Calculated properties

lanthanum nickel oxide LaNiO2 (#123), +0.8% uniaxial strain along [001] / HSE / V/N: 13 Å3/atom
cesium aluminum sulfide CsAlS2 (#15) / DFT-LDA / V/N: 28 Å3/atom
intermetallic UNi2In (#225), +3.6% biaxial strain in the (001) plane / r²SCAN / V/N: 17 Å3/atom
Hf5Mn4Ru (P4/mmm) / N12 / V/N: 15 Å3/atom
hunchunite (Au2Pb) / r²SCAN / V/N: 22 Å3/atom [lab value: volume 20.75 Å³/atom (diffraction)]
intermetallic W4Nb5 (#164) / PET-MAD-S 1.6 (machine-learned potential) / V/N: 17 Å3/atom
C2Cl4N3P (#63), at 1.5 GPa / r2SCAN+D4 / V/N: 18 Å3/atom
Ga5AlSb4As2 (#8) / DFT-LDA / V/N: 26 Å3/atom
lead cadmium sulfide Pb6CdS7 (#139), +1% biaxial strain in the (001) plane / GGA-PBEsol / V/N: 25 Å3/atom
N (R-3c), at 0.5 GPa / HSE06+D3 (remark: doubtful: the pseudopotential, basis or grid may have caused an error) / V/N: 19 Å3/atom
Pd7Al3 (C2/m), -2.4% biaxial strain in the (010) plane / HSE / V/N: 14 Å3/atom
intermetallic Ca8Ni3Pt (#6) / PET-OMat-S (machine-learned potential) / V/N: 29 Å3/atom
Ca4LiSn2 (R-3m) / r²SCAN / V/N: 31 Å3/atom
tungsten vanadium sulfide WV2S6 (#12) / rev-vdW-DF2 / V/N: 18 Å3/atom
copper manganese oxide CuMnO2 (#2) / r²SCAN / V/N: 11 Å3/atom [lab value: CuMnO2 (C2/m): volume 11.38 Å³/atom (diffraction)]
NbW2Ge2Si4 (Fmm2), -1.5% uniaxial strain along [010] / PET-OMat-S (machine-learned potential) / V/N: 14 Å3/atom
hafnium platinum telluride HfPtTe4 (#1) / rev-vdW-DF2 / V/N: 28 Å3/atom
intermetallic Cu8Sn (#139) / GGA-PBEsol / V/N: 12 Å3/atom
β-dichromium nitride, +2% uniaxial strain along [1-100] / PET-OMat-S (machine-learned potential) / V/N: 10 Å3/atom [lab value: unstrained Cr2N (P-31m): volume 9.97 Å³/atom (diffraction)]
hafnium zirconium nitride Hf3Zr2N4 (#12), -2.4% biaxial strain in the (001) plane / GGA-PBEsol / V/N: 12 Å3/atom
intermetallic WTi5Al2 (#115) / r²SCAN / V/N: 16 Å3/atom
Hf6MoSi (Pm-3) / r²SCAN / V/N: 20 Å3/atom
zeta′-Au5Sn / PET-MAD-S 1.6 (machine-learned potential) / V/N: 19 Å3/atom [lab value: volume 17.88 Å³/atom (diffraction)]
intermetallic ZrAu5Ag2 (#139) / r²SCAN / V/N: 18 Å3/atom